DFT results

Calculations on Sr2CuO2Br (R-3m) with HSE06+BSE yield a lowest direct exciton binding energy of 1.569 eV, a lowest bright exciton energy of 3.034 eV and an index of refraction at 589 nm (excitons included) of 1.990. With HSE06+BSE, we obtain for LiNbO3-type magnesium metasilicate (at 3 GPa) a lowest direct exciton binding energy of 0.579 eV, a lowest bright exciton energy of 7.215 eV and an index of refraction at 589 nm (excitons included) of 1.810. As measured, MgSiO3 (clinoenstatite) at ambient pressure has a refractive index of 1.654 (at 589 nm, single listed index). With G0W0+BSE, we obtain for magnesium cyanamide (R3̄m, rhombohedral) a lowest direct exciton binding energy of 1.514 eV and an index of refraction at 589 nm (excitons included) of 1.869. Calculations on BaMg2O3 (Immm) (at 4 GPa) with G0W0+BSE yield a lowest direct exciton binding energy of 0.557 eV and an index of refraction at 589 nm (excitons included) of 1.977. With HSE06+BSE, we obtain for NaYAs2O7 (C2) (+2% uniaxial strain along [100], other dimensions held) a lowest direct exciton binding energy of 1.247 eV, a lowest bright exciton energy of 4.578 eV and an index of refraction at 589 nm (excitons included) of 1.804. Calculations on SrHfV₂O₈ (C2/m, monoclinic) (-1.5% uniaxial strain along [001]) with HSE06+BSE yield a lowest direct exciton binding energy of 1.365 eV, a lowest bright exciton energy of 3.448 eV and an index of refraction at 589 nm (excitons included) of 2.037. With HSE06+BSE, we obtain for SnF4 (I-43m) a lowest direct exciton binding energy of 1.405 eV, a lowest bright exciton energy of 4.102 eV and an index of refraction at 589 nm (excitons included) of 1.606. Calculations on SrCaO₄ (C2, monoclinic) with HSE06+BSE yield a lowest direct exciton binding energy of 2.908 eV, a lowest bright exciton energy of 4.720 eV and an index of refraction at 589 nm (excitons included) of 1.812. Calculations on Ba₂La₄SO₇ (R3m, rhombohedral) with HSE06+BSE (remark: doubtful) yield a lowest direct exciton binding energy of 0.545 eV and an index of refraction at 589 nm (excitons included) of 2.135. Calculations on Na₂LiN₉ (C2/m, monoclinic) with HSE06+BSE yield a lowest direct exciton binding energy of 3.437 eV. With G0W0+BSE, we obtain for AlB₄N₅ (I4̄m2, tetragonal) (+1% uniaxial strain along [110]) a lowest direct exciton binding energy of 0.375 eV and an index of refraction at 589 nm (excitons included) of 2.141. Calculations on NaBr (P42/mnm) with HSE06+BSE yield a lowest direct exciton binding energy of 1.228 eV, a lowest bright exciton energy of 4.197 eV and an index of refraction at 589 nm (excitons included) of 1.748. In experiments on NaBr (Fm-3m), the exciton binding energy is 0.4 eV (single crystal, n=1 Frenkel exciton) and the refractive index is 1.6412 (at 589.3 nm).